Calculated properties

r2SCAN predicts that trigonal Al12 Ca1 O27 Si4 (P-3) has a volume of 8.9 Å³/atom. r²SCAN+U gives melilite-type Eu2MnSi2O7 a volume of 14.2 Å³/atom. As measured, Eu2MnSi2O7 (P-421m) has a volume of 14.25 Å³/atom (293 K, diffraction).